{"compound": "RuC3O3Cl2", "space_group": "C2/m", "method": "r2SCAN+rVV10", "volume [Å³/atom]": 18}
{"compound": "FeMn2O6", "space_group": "P1, No. 1", "system": "element: Fe", "method": "PBEsol+U+V (U and V by linear response)", "largest moment of an atom by PBEsol+U+V [μB]": 3.82}
{"compound": "AsLiRb2", "space_group": "Cmcm, No. 63", "method": "r2SCAN+rVV10", "net magnetic moment [μB/atom]": 0.0}
{"compound": "CuHf2Ni", "space_group": "P21/m, No. 11", "system": "treated as non-magnetic", "method": "PBE", "density [g/cm³]": 11.82, "cohesive energy [eV/atom]": 5.58, "states at Fermi level [per eV per atom]": 0.98}
{"compound": "IrLa2MgO6", "space_group": "P21/c, No. 14", "method": "r2SCAN", "volume [Å³/atom]": 12}
{"compound": "GdNi5", "space_group": "P6/mmm, No. 191", "method": "r2SCAN", "volume [Å³/atom]": 13, "lab value": "volume 13.79 Å³/atom (diffraction)"}
{"compound": "LiMnO2 (lithium manganese dioxide)", "space_group": "Cm, No. 8", "method": "r2SCAN+U+rVV10", "largest atomic moment [μB]": 3.29, "magnetisation [T]": 0.00, "lead of parallel spins over the best other order [meV per magnetic atom]": -59, "lab value": "LiMnO2 (Pmmn): ordered moment 3.69 μB (for Mn, at 11 K, by neutron diffraction, on a powder)"}
{"compound": "alpha-oxovanadium(IV) sulfate", "method": "r2SCAN+U fit to orders, Monte Carlo", "Curie temperature by the fit to orders [K]": 7, "lab value": "Curie temperature 4.2 K (α, approximate, ferrimagnetic)"}
{"compound": "IrRhTi6", "space_group": "Pm-3, No. 200", "method": "PBE", "volume [Å³/atom]": 16}
{"compound": "BeCrBO4", "space_group": "C2/m", "method": "PBE", "net magnetic moment [μB/atom]": 0.0}
{"compound": "AcRh2P2", "space_group": "I4/mmm", "method": "r2SCAN", "formation energy [eV/atom]": -1.1}
{"compound": "NaNi2O4", "space_group": "C2/m, No. 12", "method": "r2SCAN", "spin polarisation of the current, negative for the minority spin [%]": 0.0}